Computed values

Experimentally, C13H16Ru (P-1) has a volume of 8.54 Å³/atom (100 K, diffraction).
Q: What does optB88-vdW give for C13H16Ru (P-1)?
A: The average volume per atom is 8 Å³ per atom.

Task: estimate the PBEsol result for orthorhombic Cs2Te3 (No. 36).
Answer: average volume per atom 43 Å³ per atom

Task: estimate the r²SCAN result for cubic VRu2Ga (No. 225).
Answer: average volume per atom 13 Å³ per atom

Task: estimate the PBEsol result for trigonal Ni2PtCu4Al3 (No. 156) (at a pressure of 8 GPa).
Answer: average volume per atom 13 Å³ per atom

Task: estimate the HSE06 result for tetragonal MgC4O4 (No. 141).
Answer: average volume per atom 11 Å³ per atom

Task: estimate the PBEsol result for tetragonal ZrIr2Au (No. 123).
Answer: average volume per atom 16 Å³ per atom

Task: estimate the SCAN+rVV10 result for La2TiN2S2 (I4/mmm).
Answer: average volume per atom 17 Å³ per atom

Task: estimate the PBEsol result for monoclinic YAgGa (No. 12).
Answer: average volume per atom 20 Å³ per atom